Computed values

In experiments on unstrained Mn1 Nb1 Si1 (Fe2P type, P-62m), a = 6.416, c = 3.553 Å (293 K). DFT-PBEsol gives Mn1 Nb1 Si1 (space group P-62m) (+3% biaxial strain in the (0001) plane) a cell parameter a of 6.557 Å, a c of 3.299 Å, a mass per unit volume of 7.136 g/cm³, a ⟨d_NN⟩ of 2.454 Å, a minimum first-shell coordination distance d_min of Nb of 2.589 Å and a d_max from Nb to its first coordination shell of 2.842 Å.
PBE+D3(BJ) predicts that Mo2 S8 Ta1 W1 (space group Pmm2) (+1.6% uniaxial strain along [001]) has a cell parameter a of 3.182 Å, a cell length b of 11.94 Å, a c of 5.621 Å, a mass per unit volume of 6.321 g/cm³, a ⟨d_NN⟩ of 2.414 Å and a minimum first-shell coordination distance d_min of S of 2.407 Å.
DFT-r2SCAN predicts that C6 Nb1 Ta2 Ti2 V1 (space group Amm2) (-4.5% uniaxial strain along [001]) has a cell parameter a of 4.421 Å, a cell length b of 4.432 Å, a c of 12.55 Å, a mass per unit volume of 9.095 g/cm³, a ⟨d_NN⟩ of 2.057 Å and a minimum first-shell coordination distance d_min of Ta of 2.084 Å.
DFT-PBEsol gives Ag7 In5 (space group Imm2) (+1.6% uniaxial strain along [100]) a cell parameter a of 3.194 Å, a cell length b of 27.70 Å, a c of 5.205 Å, a mass per unit volume of 9.588 g/cm³, a ⟨d_NN⟩ of 2.883 Å and a minimum first-shell coordination distance d_min of Ag of 2.871 Å.
DFT-r2SCAN gives Al2 B1 N4 Sc1 (space group Cm) (at 6 GPa) a cell parameter a of 10.67 Å, a cell length b of 2.887 Å, a c of 4.641 Å, a mass per unit volume of 3.860 g/cm³, a ⟨d_NN⟩ of 1.755 Å and a Sc-site bond length averaged over the 3 nearest neighbours of 2.146 Å.
DFT-PBE predicts that HfZr2TiO8 (space group Amm2) (at 4 GPa) has a cell parameter a of 3.547 Å, a cell length b of 7.077 Å, a c of 10.41 Å, a mass per unit volume of 6.821 g/cm³, a ⟨d_NN⟩ of 2.008 Å and a minimum first-shell coordination distance d_min of Zr of 2.017 Å.
DFT-PBE predicts that Cu2 K1 O3 Rb1 (space group R-3m) (at 3 GPa) has a cell parameter a of 6.033 Å, a c of 14.30 Å, a mass per unit volume of 3.311 g/cm³, a ⟨d_NN⟩ of 2.136 Å and a Cu-site bond length averaged over the 3 nearest neighbours of 1.811 Å.
DFT-PBEsol predicts that Co3 Ge2 S2 (space group R-3m) has a cell parameter a of 5.099 Å, a c of 12.30 Å, a mass per unit volume of 6.948 g/cm³, a ⟨d_NN⟩ of 2.238 Å, a minimum first-shell coordination distance d_min of Co of 2.119 Å and a d_max from Co to its first coordination shell of 2.119 Å.
PBE+D3(BJ) gives Mo1 Re1 S2 Se2 (space group Cm) (+1.6% biaxial strain in the (100) plane) a cell parameter a of 12.35 Å, a cell length b of 3.222 Å, a c of 5.643 Å, a mass per unit volume of 7.545 g/cm³, a ⟨d_NN⟩ of 2.431 Å and a minimum first-shell coordination distance d_min of Mo of 2.401 Å.
DFT-PBEsol gives Cd1 S4 Zn3 (space group P3m1) a cell parameter a of 3.855 Å, a c of 12.74 Å, a mass per unit volume of 4.424 g/cm³ and a ⟨d_NN⟩ of 2.339 Å.
Experimentally, TiO (C2/m) has a = 9.34 Å (diffraction, on the paper's own axes) and a density of 4.93 g/cm³ (α, monoclinic, theoretical density). DFT-PBEsol predicts that α-TiO has a cell parameter a of 9.206 Å, a cell length b of 4.123 Å, a c of 5.761 Å, a mass per unit volume of 5.082 g/cm³, a ⟨d_NN⟩ of 2.019 Å and a β angle of the conventional unit cell of 107.4 deg.
rev-vdW-DF2 gives Ge5S4Se6 (space group P-3m1) (+3.6% biaxial strain in the (0001) plane) a cell parameter a of 3.671 Å, a c of 28.19 Å, a mass per unit volume of 4.872 g/cm³, a ⟨d_NN⟩ of 2.559 Å, a minimum first-shell coordination distance d_min of S of 2.508 Å and a d_max from S to its first coordination shell of 2.519 Å.